How well do first-principles methods describe CsVO3 (Pbcm)?

### Band gap
| source | value | notes |
|---|---|---|
| r²SCAN | 3.49 eV | calculated |
| r2SCAN0 | 5.93 eV | calculated |
| LDA | 3.03 eV | calculated |
| r2SCAN with its own U and V, on the r2SCAN structure | 4.71 eV | calculated |
| SCAN | 3.49 eV | calculated |
| PBE | 2.98 eV | calculated |
| HSE06 with spin-orbit coupling, on the r2SCAN structure | 4.71 eV | calculated |
| PBEsol | 3.10 eV | calculated |
| HSE06 | 4.71 eV | calculated |
| G0W0 with spin-orbit coupling | 5.62 eV | calculated |
| optB86b-vdW | 3.06 eV | calculated |
| BEEF-vdW | 3.06 eV | calculated |
| optB88-vdW | 3.02 eV | calculated |
| an optimally tuned hybrid with spin-orbit coupling, on the r2SCAN structure | 5.69 eV | calculated |
| expt. | 3.37 eV | optical gap, powder, indirect, Tauc plot |
| expt. | 3.1 eV | powder, 295 K, diffuse reflectance |
| expt. | 3.4 eV | optical gap, absorption edge, approximate |

### Bulk modulus
| source | value | notes |
|---|---|---|
| r2SCAN+U | 25 GPa | calculated |
| r²SCAN | 25 GPa | calculated |
| r2SCAN+rVV10 | 30 GPa | calculated |
| expt. | 62.9 GPa | single crystal, isothermal, linear P-V fit, single-crystal XRD |

### Volume
| source | value | notes |
|---|---|---|
| rVV10 | 19.1 Å³/atom | calculated |
| HSE06 | 22.14 Å³/atom | calculated |
| r2SCANh | 19.33 Å³/atom | calculated |
| r2SCAN0 | 19.23 Å³/atom | calculated |
| PBE+D3 | 19.5 Å³/atom | calculated |
| LDA | 17.44 Å³/atom | calculated |
| r2SCAN+U | 19.41 Å³/atom | calculated |
| revTPSS | 20.22 Å³/atom | calculated |
| r²SCAN | 19.41 Å³/atom | calculated |
| PBE | 22.86 Å³/atom | calculated |
| revPBE+D3 | 20.09 Å³/atom | calculated |
| PBEsol | 18.97 Å³/atom | calculated |
| vdW-DF2 | 20.54 Å³/atom | calculated |
| HSEsol | 18.88 Å³/atom | calculated |
| expt. | 19.11 Å³/atom | diffraction |